According to SCAN, 2H-SiC has an electron band mass of 0.35 mₑ. As measured, SiC (α, wurtzite, P63mc) has an electron mass of 0.6 m_e. At the PBEsol level, Ge₅C₃ [No. 25] shows a volume of 14.1 Å³ per atom. At the PBE+D4 level, In₃GaSe₃S [No. 156] shows an electron band mass of 0.09 mₑ. At the PBE+D3(BJ) level, MoSSe [No. 187] shows an energy relative to the ordered P3m1 structure of 2.250 meV/atom. According to PET-OMAD-S+D3(BJ) (machine-learned potential), SrHgPBr [No. 25] (+2% strain applied along the [001] axis) (remark: without LO-TO splitting) has an ω_max(Γ) of 347 cm⁻¹. According to SevenNet-0 (machine-learned potential), Na2YSe2F [Cmmm] has a G_H of 23.70 GPa, a Hill Young's modulus E_H of 61.30 GPa, a Hill-averaged Poisson ratio of 0.293, a longitudinal sound velocity v_l (polycrystalline) of 4.774 km s⁻¹, a transverse sound velocity v_t of the polycrystalline aggregate of 2.582 km s⁻¹ and a Θ_D (elastic) of 296.3 K. At the PBE+SOC level, NaCl-type BaS shows a volume of 33.5 Å³ per atom. Experimentally, BaS (Fm-3m) has a volume of 32.58 Å³/atom (diffraction). According to PET-OMat-S (machine-learned potential), a two-dimensional structure of VReS₂Se₂ has an enthalpy of formation of -0.66 eV atom⁻¹. According to MACE-MPA-0 (machine-learned potential), Cu₃Cd [No. 47] (remark: doubtful) has a volume of 14.2 Å³ per atom. According to PBE, Li₃In [No. 225] has a mean density of states in a window of roughly ±0.2 eV centred on E_F of 0.400 states/eV per atom and an average band velocity magnitude at E_F of 8.468 10⁵ m/s. According to PET-OMat-S (machine-learned potential), La₂AuZn [No. 123] (+0.8% equibiaxial strain in (001)) has a volume of 26.9 Å³ per atom. According to PBE, Fe2PtPd [P4/mmm] (-1% biaxial strain in the (100) plane) has a mean density of states in a window of roughly ±0.2 eV centred on E_F of 0.605 states/eV per atom, an average band velocity magnitude at E_F of 4.294 10⁵ m/s, a spin polarisation in the vicinity of the Fermi level of -49.08 %, a maximum spin magnetic moment on a single atom of 2.898 Bohr magnetons, a strain energy per atom of 1.917 meV/atom and an average in-plane stress (σ_xx + σ_yy)/2 (tensile > 0) of -2.392 GPa. According to PBEsol, rock-salt ZrS [No. 225] has a volume of 17.2 Å³ per atom. Measurements on ZrS (P4/nmm) find a volume of 19.88 Å³/atom (diffraction). At the PBE level, ZrMoN₂ [No. 187] (at 10 GPa) shows a mean density of states in a window of roughly ±0.2 eV centred on E_F of 0.522 states/eV per atom and an average band velocity magnitude at E_F of 2.707 10⁵ m/s. At the PBEsol level, ZrNbN₂ [No. 123] (+1% strain applied along the [001] axis) shows a volume of 11.2 Å³ per atom. At the PBE level, LaYAlScO6 [R3] shows an electron band mass of 0.62 mₑ. At the LDA level, Ba₃SnTa₂O₉ [No. 164] shows a reciprocal of the direction-averaged inverse hole effective mass of 0.511 mₑ. According to WC, Ga₂AlN₂Sb [No. 156] has a mean density of states in a window of roughly ±0.2 eV centred on E_F of 0.236 states/eV per atom. According to PBE, CdHgSSe [P3m1] has a second-order elastic constant C44 of 12.58 GPa, a Hill-averaged Poisson ratio of 0.359, a longitudinal sound velocity v_l (polycrystalline) of 3.286 km s⁻¹, a transverse sound velocity v_t of the polycrystalline aggregate of 1.543 km s⁻¹ and a Θ_D (elastic) of 169.6 K. At the Stillinger-Weber (force field) level, Cd₃ZnS₂Se₂ [No. 6] (+1.5% strain applied along the [010] axis) shows a strain energy per atom of 1.618 meV/atom and a σ_uniaxial (tensile > 0) of 1.406 GPa. According to r2SCAN+rVV10, CdCu₂ [No. 139] (fixed ScCu₂ cell) has a mean density of states in a window of roughly ±0.2 eV centred on E_F of 0.289 states/eV per atom and an average band velocity magnitude at E_F of 12.74 10⁵ m/s. At the GFN1-xTB (tight binding) level, PbSe [No. 216] shows an energy relative to the Pm3̄m phase of -28.17 meV/atom. According to PET-OMat-S (machine-learned potential), InGa₄PSb₄ [No. 160] has a volume of 29.4 Å³ per atom. According to r2SCAN, KNaCo₄Se₄ [No. 12] has a mean density of states in a window of roughly ±0.2 eV centred on E_F of 0.450 states/eV per atom, a spin polarisation in the vicinity of the Fermi level of 3.00 % and a maximum spin magnetic moment on a single atom of 1.944 Bohr magnetons.